[TASK] tetragonal Rb₂TcCl₂Br₄ (space group I4/mmm): density of states within about 0.2 eV of the Fermi level = 1.481 states/eV per atom
[HSE12] tetragonal RhCu (space group I4₁/amd), (100) surface, 11.1 Å thick layer: density of states within about 0.2 eV of the Fermi level = 0.515 states/eV per atom
[r²SCAN] hexagonal Hf₄ZnN₃ (space group P6₃/mmc), F_N (site 2 of 2), substituted fraction x = 1/18 (remark: doubtful): substitution energy = 1.4 eV
[PET-OMat-S (machine-learned potential)] tetragonal PdCrO₄ (space group I4₁md): lowest optical phonon at the zone centre (negative if imaginary) = -77.07 cm⁻¹
[PBEsol] rhombohedral Ga₅Al₃As₈ (space group R3m), Si_Al (site 2 of 3), substituted fraction x = 1/9: substitution energy = 1.6 eV
[LAK] In3PAs2 (space group Imm2), (100) surface, 8.5 Å film: computed band gap = 1.5 eV; vs experiment: bulk In3PAs2 (alloy, F-43m): band gap = 0.7 eV (0 K, transmission edge and photoluminescence)
[r²SCAN] PtNi7Ge5Si3 (space group Pm), Mn substituting for Ni (site 2 of 7), 1 in 14: lattice constant a = 5.291 Å, lattice constant b = 3.442 Å, lattice constant c = 11.69 Å, mean distance from the doped site to its 10 nearest neighbours = 2.578 Å, change in volume per atom = 0.952 %
[HSE06] tetragonal Ta₂RuNiSn₂ (space group I4̄2d): shear modulus (Hill average) = 84.51 GPa, Young's modulus (Hill average) = 218.8 GPa, elastic constant C11 = 292.0 GPa, elastic constant C12 = 120.9 GPa, elastic constant C13 = 120.2 GPa, elastic constant C33 = 289.7 GPa
[PBEsol] orthorhombic Co₅PdNi₆ (space group Cmmm), (010) surface, 15.7 Å thick layer: density of states within about 0.2 eV of the Fermi level = 1.211 states/eV per atom, largest spin moment on one atom = 2.034 μB
[vdW-DF-cx] cubic Sc₄Ir₇Ge₆ (space group Im3̄m), Zn_Ge, substituted fraction x = 1/12: density of states within about 0.4 eV of the Fermi level = 0.437 states/eV per atom
[BEEF-vdW] tetragonal Hf₃Mn₂Pd (space group P4/mmm), (110) surface, 9.0 Å thick layer (remark: doubtful: it includes the strain energy of another functional's geometry): surface energy = 2.4 J/m2
[r²SCAN] trigonal CoPd (space group P3̄m1), (101̄0) surface, 9.1 Å thick layer: work function = 4.8 eV
[PBEsol] trigonal TiV₅S₆ (space group P3̄1m): energy of formation = -1.1 eV/atom
[LDA] tetragonal UIr₂Ge₂ (space group P4/nmm), (100) surface, 6.2 Å thick layer (remark: not the ground state): net moment = 0.3 μB/atom
[r²SCAN] PuIr2Si2 (space group P4/nmm), Ga substituting for Si (4-fold site), 25% Ga (remark: not the ground state): density of states within about 0.4 eV of the Fermi level = 0.905 states/eV per atom, spin polarisation near the Fermi level = 46.69 %, net spin moment of the cell = 9.934 μB, largest spin moment on one atom = 4.889 μB
[HSE06] monoclinic K₂TeBr₄I₂ (space group C2/m): computed widest gap near the Fermi level = 2.451 eV, computed gap between filled and empty levels = 2.451 eV
[HISS] ZnIn4Ga5 (space group P1): density of states within about 0.4 eV of the Fermi level = 0.333 states/eV per atom
[r²SCAN] delafossite PdCoO₂ (space group R3̄m), Lu_Pd, substituted fraction x = 1/7: lattice constant a = 2.840 Å, lattice constant c = 18.01 Å, mean distance from the doped site to its 2 nearest neighbours = 2.113 Å, change in volume per atom = 2.499 %
[HSE06] NbSi (space group P213), (001) surface, 7.5 Å film: work function = 4.0 eV
[r²SCAN] rocksalt indium monoarsenide (space group Fm3̄m): density of states within about 0.4 eV of the Fermi level = 0.496 states/eV per atom
[r²SCAN] monoclinic SrCa₄S₅ (space group C2/m), (100) surface, 11.6 Å thick layer: computed band gap = 1.8 eV
[r²SCAN] tetragonal MgIr₂In (space group P4/mmm): density of states within about 0.4 eV of the Fermi level = 0.309 states/eV per atom
[HSE06] monoclinic Al₃GaTi₂O₁₀ (space group Cm) (remark: doubtful: it includes the strain energy of another functional's geometry): energy of mixing from Al2TiO5 and Ga2TiO5 in the Cmcm structure = 4.768 meV/atom
[PBEsol] A15 Cr₃Rh, Be_Cr, substituted fraction x = 1/24: density of states within about 0.4 eV of the Fermi level = 1.333 states/eV per atom, spin polarisation near the Fermi level = 1.65 %, net spin moment of the cell = 1.436 μB, largest spin moment on one atom = 0.735 μB